{"compound": "AlCoCu2", "space_group": "P4mm", "method": "DFT (PBEsol)", "lowest optical phonon at the zone centre (negative if imaginary) [cm⁻¹]": 184.3}
{"compound": "InGaO3 II", "system": "at 6 GPa", "method": "DFT (PBEsol)", "lowest optical phonon at the zone centre (negative if imaginary) [cm⁻¹]": 83.97, "mean lattice thermal conductivity at 300 K [W/(m K)]": 23.83, "lattice thermal conductivity across the c axis at 300 K [W/(m K)]": 23.85, "lattice thermal conductivity along the c axis at 300 K [W/(m K)]": 23.81, "mean lattice thermal conductivity at 300 K with a single isotope of each element [W/(m K)]": 23.94}
{"compound": "InBNSb", "space_group": "R3m", "method": "DFT (PBEsol)", "lowest optical phonon at the zone centre (negative if imaginary) [cm⁻¹]": 79.94}
{"compound": "LiZnGe", "space_group": "P6_3mc", "method": "MACE-MPA-0 (machine-learned potential)", "lowest optical phonon at the zone centre (negative if imaginary) [cm⁻¹]": 59.35}
{"compound": "AuIn2", "space_group": "Fm-3m", "system": "+1% biaxial strain in the (111) plane", "method": "PET-MAD-S 1.6 (machine-learned potential)", "lowest optical phonon at the zone centre (negative if imaginary) [cm⁻¹]": 105.1}
{"compound": "SrAl2Ga2", "space_group": "P-3m1", "method": "r2SCAN meta-GGA", "lowest optical phonon at the zone centre (negative if imaginary) [cm⁻¹]": 98.04}
{"compound": "HfZr3N4", "space_group": "P-6m2", "method": "PET-MAD-S 1.6 (machine-learned potential)", "lowest optical phonon at the zone centre (negative if imaginary) [cm⁻¹]": 102.2}
{"compound": "Bi2O2Se", "space_group": "I4/mmm", "system": "+0.75% biaxial strain in the (001) plane", "experimental value": "unstrained Bi2O2Se (I4/mmm): thermal conductivity 1 W/(m K) (polycrystal, 295 K, measured total); unstrained Bi2O2Se (I4/mmm): thermal conductivity 1.74 W/(m K) (single crystal, in the basal plane, 300 K, frequency-domain thermoreflectance), thermal conductivity 0.92 W/(m K) (single crystal, along c, 300 K, frequency-domain thermoreflectance)", "method": "DFT (PBEsol)", "lowest optical phonon at the zone centre (negative if imaginary) [cm⁻¹]": 43.81, "mean lattice thermal conductivity at 300 K [W/(m K)]": 2.070, "lattice thermal conductivity across the c axis at 300 K [W/(m K)]": 2.494, "lattice thermal conductivity along the c axis at 300 K [W/(m K)]": 1.221, "mean lattice thermal conductivity at 300 K with a single isotope of each element [W/(m K)]": 2.079}